Calculated properties

Li2GeN2 (space group I4/mmm) was studied in PBEsol, where its mean long-wavelength refractive index equals 2.086 and its optical anisotropy Δn (ne − no) equals 0.479.

RbCd2BO3Br2 (space group R32) was studied in r2SCAN+D4, where its lowest optical phonon frequency at Γ (imaginary shown as negative) equals 19.85 1/cm, its mean electronic dielectric constant ε∞ equals 2.549, its mean long-wavelength refractive index equals 1.597 and its optical anisotropy Δn (ne − no) equals 0.037.

Within revTPSS, Hf2MoPd (space group P4/mmm) is found to have an E_f of -0.5 eV atom⁻¹.

Within PBEsol, delafossite CuAlO2 (space group R-3m) (remark: without LO-TO splitting) is found to have a maximum zone-center phonon frequency (no LO-TO splitting) of 752 1/cm. In experiments on CuAlO2 (R-3m), the highest zone-centre phonon is 767.2 cm⁻¹ (rhombohedral delafossite, Raman spectroscopy).